We ran DFT-r2SCAN on AgAu2In2 in P-3m1 and found that its shear modulus is 21 GPa and its Young's modulus E is 57 GPa.

When Ba₃Hf₃O₆(BO₃)₂ in #189 is calculated with DFT-HSE06, the calculated smallest direct gap is 5.45 eV.

When NaAuSi in #74 is calculated with r²SCAN+rVV10, the magnetic moment is 0.00 Bohr magnetons per atom.

We ran DFT-HSE06 on TlTaCl6 in F-43m and found that its calculated smallest direct gap is 3.73 eV.

We ran r²SCAN+rVV10 on Cs₂Sr₄I₉ in #2 and found that its magnetic moment is 0.00 Bohr magnetons per atom.

Measurements on CuO (C2/c) find a density of 6.4 g/cm³ (293 to 298 K). When CuO in #127 is calculated with DFT-r2SCAN, the mass density is 6.51 g/cm^3 and the DOS at E_F is 0.054 per eV per atom.

We ran DFT-r2SCAN on Lu₅NiPb₃ in #193 and found that its magnetic moment is 0.00 Bohr magnetons per atom.

We ran DFT-r2SCAN on AgCd2GaS4 in Pmn21 and found that its formation energy from the elements is -0.72 eV atom⁻¹.

We ran DFT-r2SCAN on Mg3Tc2H15 in R3 and found that its magnetic moment is 0.00 Bohr magnetons per atom.

When NbMnBe in #63 is calculated with DFT-r2SCAN, the cell volume per atom is 13.0 Å³/atom.

When MgMnN₂ in #227 is calculated with DFT-PBE, the magnetic moment is 0.00 Bohr magnetons per atom.

When Tl₂BiInO₄ in #13 is calculated with r²SCAN+rVV10, the calculated bandgap is 0.54 eV.

When CrVMo2O6 in P1 is calculated with r²SCAN+U, the mass density is 5.92 g/cm^3 and the signed distance to the hull of all other phases (positive above) is 25 meV atom⁻¹.

We ran r²SCAN+rVV10 on Ba2LaBiO6 in R-3 and found that its magnetic moment is 0.00 Bohr magnetons per atom.

When Gd₂GeCl₂ in #164 is calculated with r²SCAN+rVV10, the largest site-resolved magnetic moment is 7.03 Bohr magnetons, the magnetisation μ_0M is 0.00 T and the energy by which FM order is favored over the best competing order is -14 meV per magnetic atom.

We ran DFT-PBE on BC2N in Amm2 and found that its cell volume per atom is 11.3 Å³/atom.

Measurements on Ba2Si (Pnma) find a formation enthalpy of -107 kJ/mol (powder, Knudsen effusion vapour pressures). We ran DFT-r2SCAN on Ba₂Si in #62 and found that its formation energy from the elements is -0.45 eV atom⁻¹.

When Mn₇Be₄Si₁₀ in #139 is calculated with DFT-PBEsol, the cell volume per atom is 10.5 Å³/atom.

We ran DFT-r2SCAN on Sc2OsCl2 in P-3m1 and found that its mass density is 5.67 g/cm^3, its cohesive energy per atom is 5.10 eV atom⁻¹ and its DOS at E_F is 0.19 per eV per atom.

We ran DFT-PBE on KCr2OF5 in P4/mmm and found that its formation energy from the elements is -2.47 eV atom⁻¹.

We ran DFT-r2SCAN on FePtAu in #99 and found that its cell volume per atom is 15.2 Å³/atom.

We ran DFT-r2SCAN on Cs₂Ti₂O₅ in #155 and found that its cell volume per atom is 23.7 Å³/atom.

We ran DFT-HSE06 on Cs₂Pb(SeO₃)₂ in #166 and found that its calculated smallest direct gap is 4.66 eV, its mass density is 5.20 g/cm^3 and its signed distance to the hull of all other phases (positive above) is 3 meV atom⁻¹.

As measured, Fe3Ge (Ni3Sn type, P63/mmc) has a saturation moment per atom of 1.43 μB. As measured, Fe3Ge (Pm-3m) has an ordered moment of 2.2 μB (for Fe, magnetization and Mossbauer spectroscopy). We ran DFT-r2SCAN on Fe₃Ge in #139 and found that its largest site-resolved magnetic moment is 2.70 Bohr magnetons, its magnetisation μ_0M is 1.84 T, its unsigned degree of spin polarisation at E_F is 37 % and its energy by which FM order is favored over the best competing order is 123 meV per magnetic atom.

When BaSrP2Se6 in P21 (gap: HSE06, wavelength: 589, thickness: 500) is calculated with r²SCAN+rVV10 with independent particles and HSE06's gap, the ion-clamped dielectric constant within the independent-particle approximation (IPA) is 5.94.

When RhIrAl₂ in #123 is calculated with DFT-r2SCAN, the cell volume per atom is 13.3 Å³/atom.

We ran the learned potential PET-OMATPES, at its own relaxed structure and not DFT's on Y5Co3O12 in P-1 and found that its MLIP-relaxed volume is 11.25 Å³/atom, its MLIP formation energy (MLIP-relaxed structures) is -2.844 eV atom⁻¹ and its ML-potential decomposition energy (negative if stable, all structures relaxed with the same potential) is 82 meV atom⁻¹.

When ScAuCd in #189 is calculated with DFT-r2SCAN, the formation energy from the elements is -0.60 eV atom⁻¹.

In the lab, CsCdF3 (Pm-3m) shows a density of 5.639 g/cm³ (perovskite (cubic), 298 K, X-ray). When cubic perovskite CsCdF₃ in #221 is calculated with DFT-r2SCAN, the mass density is 5.60 g/cm^3, the signed distance to the hull of all other phases (positive above) is -33 meV atom⁻¹ and the cohesive energy per atom is 3.61 eV atom⁻¹.

As measured, Co1.5MnSb (alloy, L2_1/C1_b) has a saturation moment per atom of 1.4 μB. When Mn₂Co₃Sb₂ in #160 is calculated with DFT-r2SCAN, the magnetic moment is 1.29 Bohr magnetons per atom.

Experiment gives Rb2SiO3 (phase not stated) a formation enthalpy of -352.8 kcal/mol (single crystal, 298 K). When Rb₂SiO₃ in #63 is calculated with DFT-HSE06, the formation energy from the elements is -2.32 eV atom⁻¹.

When TiFeP in P-62m is calculated with DFT-r2SCAN, the largest site-resolved magnetic moment is 1.93 Bohr magnetons, the magnetisation μ_0M is 0.00 T, the unsigned degree of spin polarisation at E_F is 0.0 % and the energy by which FM order is favored over the best competing order is -55 meV per magnetic atom.